Simulation summary

When B2OS2 [P63/mmc] is calculated with rev-vdW-DF2, the volume is 13 Å³/atom.
We ran HSE06+D3 on AgZn2AlSe4 [I-4] and found that its calculated least direct gap is 2.22 eV, its density is 5.27 g/cm³ and its energy above competing phases is 20 meV/atom.
When Mg3B5C [Cmmm] is calculated with r2SCAN, the magnetic moment is 0.0 μB/atom.
When Fe3Co2NiSi2 [P-4m2] is calculated with r2SCAN, the formation energy is -0.3 eV/atom.
We ran r2SCAN on WRe2N [P-6m2] and found that its bulk modulus is 395 GPa.
When Cu2Ag6Zn3Si2 [P4/mmm] is calculated with r2SCAN, the density is 8.57 g/cm³, the energy above competing phases is 88 meV/atom, the cohesive energy is 2.94 eV/atom and the states at Fermi level is 0.25 per eV per atom.
We ran G0W0 from HSE06 on Co2Al4O9 [P-3c1] (start: HSE06) and found that its least direct gap by G0W0 from HSE06 with spin-orbit coupling is 4.55 eV and its excess of the least direct gap over the band gap by G0W0 from HSE06 with spin-orbit coupling is 0.02 eV.
We ran r2SCANh on Rh2WO6 [P42/mnm] and found that its volume is 11 Å³/atom.
We ran r2SCAN+rVV10 on the (0001) surface of SnMoO2S2 [P3m1] and found that its surface energy is 0.2 J/m2.
When ZnGeTeO6 [P42nm] (temperature: 300) is calculated with Boltzmann equation in the hybrid HSE06, the mean lattice thermal conductivity at 300 K by the Boltzmann equation in HSE06 is 15.70 W/(m K), the lattice thermal conductivity in its worst direction at 300 K by the Boltzmann equation in HSE06 is 15.26 W/(m K), the ratio of the best direction's lattice thermal conductivity to the worst's at 300 K by the Boltzmann equation in HSE06 is 1.09, the mean width of the phonons, as a share of their frequency, at 300 K by the Boltzmann equation in HSE06 is 1.18 % and the share of the lattice thermal conductivity that is tunnelling between modes at 300 K by the Boltzmann equation in HSE06 is 2.91 %.
We ran HSEsol on NaMgScTeSe2 [R3m] and found that its calculated band gap is 1.6 eV.
As measured, MgO (Fm-3m) has a volume of 9.34 Å³/atom (diffraction). When h-BN-type MgO is calculated with r2SCAN, at 300 K with vibrations, the volume at 300 K with vibrations by r2SCAN is 11.16 Å³ per atom.